[r2SCAN+rVV10] Cs2GeO3 (C2/m, monoclinic): average volume per atom = 23.8 Å^3/atom [experiment: Cs2GeO3 (P21/c): volume 22.51 Å³/atom (diffraction)]
[r2SCAN] BaHg2Pb2 (I4/mmm, tetragonal): density = 9.97 g/cm³, decomposition energy (negative if stable) = -16 meV per atom, cohesion energy = 2.16 eV/atom, density of states at the Fermi level = 0.35 per eV per atom
[r2SCAN+rVV10 with independent particles and HSE06's gap, at long wavelengths] HgTeO4 (P2/c, monoclinic): static birefringence Δn (IPA) = 0.130, static refractive index in the independent-particle approximation = 2.06
[r2SCAN] Ca3Co(CN)3 (P63/m, hexagonal), temperature: 300: phonon mean free path at which the normalized cumulative κL reaches 0.5 (BTE with r2SCAN, T = 300 K) = 9.8 nm
[r2SCAN] fluorite-type BaCl2: εs = 7.1 [experiment: BaCl2 (Pnma): static permittivity 11.4 (293 K, anhydrous)]
[HSE06] ZrGeTe4 (Cmc21): theoretical bandgap = 0.75 eV [experiment: band gap 0.5 eV (photoresponse onset)]
[r2SCAN] LiLa2VO6 (P21/c, monoclinic): high-frequency dielectric constant ε∞ = 5.54, minimum optical phonon frequency at q = 0 = 57 cm^-1, highest zone-centre phonon wavenumber with the longitudinal-optical (LO) correction = 720 cm^-1, lowest polar transverse optical phonon frequency ωTO = 57 cm^-1, zero-frequency birefringence = 0.83
[phonons alone in PBEsol, with the spins held in order, at 300 K] Rh2CoSn (I4/mmm): electron-phonon resistivity ρe-ph at room temperature = 9.98 μΩ·cm, electron MFP for e-ph scattering ℓe-ph(300 K) = 15.0 nm
[r2SCAN] Lu2ZrF10 (Pmma, orthorhombic): total magnetic moment per atom = 0.00 μ_B/atom
[r2SCAN+rVV10] SnAs2S (P21/m): theoretical bandgap = 0.23 eV
[Boltzmann transport at a constant relaxation time (r2SCAN's bands fitted to HSE06's, with spin-orbit coupling)] In3AsTe3 (R3m, rhombohedral), temperature: 300, bands: hse06, doping: 19: thermopower at room temperature for 10¹⁹ cm⁻³ hole doping within the constant scattering time approximation = 339 uV/K, conductivity mass of holes (p = 10¹⁹ cm⁻³, T = 300 K) = 0.84 m0, hole Fermi-surface complexity factor (carrier density 10¹⁹ cm⁻³, T = 300 K) = 2.1, (S²σ)_max for hole doping (CRTA, τ = 10 fs, T = 300 K) = 8.3 μW/(cm K²), (S²σ)_max for hole doping along the highest-PF axis (CRTA, τ = 10 fs, T = 300 K) = 9.3 μW/(cm K²), p-type power factor anisotropy at room temperature (best-axis peak over worst-axis value at the same doping) = 1.2
[r2SCAN+rVV10] BaAu2 (P6/mmm, hexagonal): average volume per atom = 27.6 Å^3/atom [experiment: volume 27.44 Å³/atom (diffraction)]
[r2SCAN+rVV10] Ba2GaSn3H (P3m1, trigonal): ΔEf = -0.67 eV/atom
[r2SCAN] γ-MoC (P-6m2, hexagonal): density = 8.67 g/cm³, decomposition energy (negative if stable) = -59 meV per atom, cohesion energy = 6.78 eV/atom, density of states at the Fermi level = 0.19 per eV per atom [experiment: density 8.65 g/cm³ (γ, hexagonal)]
[HSE06] Na2CaTeBr2 (I4/mmm): theoretical bandgap = 3.19 eV
[r2SCAN] α-Cs2MoO4: density = 4.35 g/cm³, decomposition energy (negative if stable) = -165 meV per atom, cohesion energy = 4.91 eV/atom [experiment: density 4.38 g/cm³ (orthorhombic, 298 K)]
[HSE06] NaBi2O2Cl3 (I4/mmm, tetragonal): theoretical bandgap = 3.05 eV
[PBEsol] MgAl2Si2 (P-3m1, trigonal): superconducting coherence length in the clean limit = 2505 nm, electron–phonon coupling constant times mean square phonon energy = 219 meV², clean-limit London penetration depth = 79 nm, logarithmic average phonon frequency ω_log = 15.7 meV
[r2SCAN] Hf2MoB2 (Cmmm, orthorhombic): theoretical bandgap = 0.00 eV
[the Bethe-Salpeter equation (on r2SCAN's bands, from G0W0's gap)] NiAs-type BaO, gap: G0W0: theoretical optical gap (first bright exciton, based on the G₀W₀ band gap) = 3.87 eV
[r2SCAN] Zn3In2O6 (R3m, rhombohedral): density = 6.19 g/cm³, decomposition energy (negative if stable) = 84 meV per atom, cohesion energy = 4.04 eV/atom
[DD-RSH-CAM with spin-orbit coupling] RbNa2BP2 (I4/mmm): theoretical difference between the lowest direct and fundamental band gaps (E_dir − Eg) in DD-RSH-CAM = 0.00 eV
[r2SCAN+D4] YBiS2I2 (Pmm2, orthorhombic): electron density-of-states effective mass = 1.16 m0, minimum energy separation to the next conduction band for states near the CBM = 0.86 eV, lightest principal electron mass = 0.11 m0, maximum directional electron effective mass = 23.35 m0, energy separation to the next conduction band at the CBM = 0.94 eV, density of states effective mass of holes mdh = 1.26 m0
[HSE06] Ac2PtO2 (I4/mmm, tetragonal): ΔEf = -2.59 eV/atom
[r2SCAN+rVV10] BaCu2SnSe4 (Ama2, orthorhombic): total magnetic moment per atom = 0.00 μ_B/atom
[r2SCAN+rVV10] ordered CsI2.5Br0.5 (R3m, rhombohedral): density = 4.64 g/cm³, decomposition energy (negative if stable) = 30 meV per atom, cohesion energy = 2.26 eV/atom
[r2SCAN] LiMg2Sn (I4/mmm, tetragonal): ΔEf = -0.24 eV/atom
[r2SCAN+rVV10] BaPbF6 (P-1): average volume per atom = 14.8 Å^3/atom [experiment: BaPbF6 (R-3m): volume 15.08 Å³/atom (diffraction)]
[PBE] LaSn (P4/mmm, tetragonal), element: La: La EFG Vzz = 12.64 10²¹ V/m², ηQ(La) = 0.00, ¹³⁹La quadrupolar coupling constant = 62.97 MHz, highest ¹³⁹La NQR frequency = 13.49 MHz
[r2SCAN+rVV10] TiSiPo (P4/nmm, tetragonal): ΔEf = -0.52 eV/atom
[r2SCAN+rVV10, for the best-conducting or the mean polarisation] Hg4TaCl6 (Pm, monoclinic), wavelength: 633, thickness: 10 (remark: above a zero of ε1 at 2.54 eV that is too damped to count): lowest plasmon energy for the electric field along the most conductive direction or averaged over directions = 4.94 eV
[r2SCAN] YAgAl3 (I-4m2): density = 4.71 g/cm³, decomposition energy (negative if stable) = 28 meV per atom, cohesion energy = 3.93 eV/atom, density of states at the Fermi level = 0.22 per eV per atom